First-principles data

## ordered CdS0.5Se0.5 in R3m, (11-20) slab, 4.2 Å film
PBE results
ionization potential: 5.8 eV

## InGaSeTe in P3m1, sheet, 2 layers
LDA results
remark: doubtful
ionization potential: 5.3 eV

## ordered Ga0.6Al0.4P0.8As0.2 in Cm, (010) slab, 7.8 Å film
WC results
ionization potential: 5.5 eV

## wurtzite zinc selenide in P6_3mc, (10-10) slab, 6.9 Å film
PBEsol results
ionization potential: 5.7 eV
experiment: ZnSe (F-43m): ionisation energy 6.7 eV (sum of band gap and electron affinity)

## ordered AlTe0.5Se0.125S0.375, Se_{Te}[0] center (site 1 of 2) in a sheet, 32-atom cell
MS2 results
ionization potential: 5.5 eV

## ordered Ga0.2Al0.8As in R3m, (11-20) slab, 6.1 Å film
PBE results
ionization potential: 5.3 eV

## chalcopyrite In0.5Ga0.5P, (110) slab, 8.0 Å film
PBEsol results
ionization potential: 5.3 eV

## ZnSnSb2 in I-42d, (110) surface, 4.4 Å film
HSE06 results
ionization potential: 5.2 eV

## BN in F-43m, (110) surface, 5.1 Å film
PBEsol results
ionization potential: 6.5 eV

## LiGaAsI in R3m, (11-20) slab, 12.4 Å film
r²SCAN results
ionization potential: 5.2 eV

## SnSSe in Cm, nanosheet, 2 layers
PBE+D3(BJ) results
remark: doubtful
ionization potential: 6.1 eV

## B3NP2 in Imm2, (100) slab, 7.5 Å film
PBEsol results
ionization potential: 5.6 eV

## ordered Ge0.5Si0.5O2 in P2/c, (001) slab, 4.7 Å film
PBE results
ionization potential: 7.8 eV

## beta-Sn3N4 in P63/m, (0001) surface, 5.2 Å film
r²SCAN results
ionization potential: 5.8 eV
experiment: Sn3N4 (Fd-3m): ionisation energy 5.9 eV (film)

## BiSb3Se4Te2, V_{Se}[0] center (site 2 of 4) in a sheet, 20-atom cell
HSE06@PBE results
ionization potential: 4.9 eV

## ordered In0.4Ga0.2Al0.4As in R3m, (11-20) slab, 4.1 Å film
PBEsol results
ionization potential: 5.4 eV

## Ge5Si in Imm2, (010) slab, 18.2 Å film, hydrogen-capped
HSE06@PBE results
ionization potential: 4.7 eV

## rock salt strontium oxide, (001) slab, 13.0 Å film
HSE06@PBE results
ionization potential: 4.9 eV

## orthorhombic perovskite strontium hafnate in Pnma, (100) slab, 5.8 Å film
PBEsol results
ionization potential: 5.0 eV

## reidite (zirconium silicate), (001) slab, 7.8 Å film
PBE results
ionization potential: 7.5 eV

## ordered In0.5Ga0.5S0.25Se0.75 in Cm, nanosheet, 2 layers
HSE06@PBE results
remark: doubtful
ionization potential: 6.4 eV

## CrPS4 (chromium thiophosphate) in C2/m, nanosheet, 1 layer
HSE03 results
remark: doubtful: the run may have ended in a false, metastable or unconverged electronic or spin state
ionization potential: 6.5 eV

## LiZnSb in P63mc, (11-20) surface, 8.7 Å film
HSE06@PBE results
ionization potential: 4.2 eV

## Sc2InN3, (001) surface slab, about 10 Å thick ({110} on the underlying cubic axes), with Y for the outermost Sc
PBE results
ionization potential: 2.8 eV

## ordered W0.5Mo0.5S2 in C2/m, nanosheet, 2 layers
vdW-DF-cx results
ionization potential: 5.5 eV

## CdPbSeTe in P3m1, (11-20) slab, 11.6 Å film
LAK results
ionization potential: 5.0 eV

## PdPtS2, (100) surface slab, about 9 Å thick ({101} on the underlying tetragonal axes)
r²SCAN results
ionization potential: 5.6 eV

## ordered Cd0.5Zn0.5S in P3m1, (11-20) slab, 3.9 Å film
PBE0@PBE results
ionization potential: 7.4 eV

## Ga2BSbAs2 in P3m1, (11-20) slab, 9.7 Å film
HSEsol results
ionization potential: 5.2 eV

## gamma-SnF2 in P41212, (001) surface, 12.4 Å film
MS2 results
ionization potential: 5.8 eV

## AlTaO4 (aluminum tantalate) in Pbcn, (010) slab, 11.3 Å film
PBE results
ionization potential: 7.0 eV

## ordered In0.4Al0.6As in Imm2, (100) slab, 8.3 Å film
LDA results
ionization potential: 5.3 eV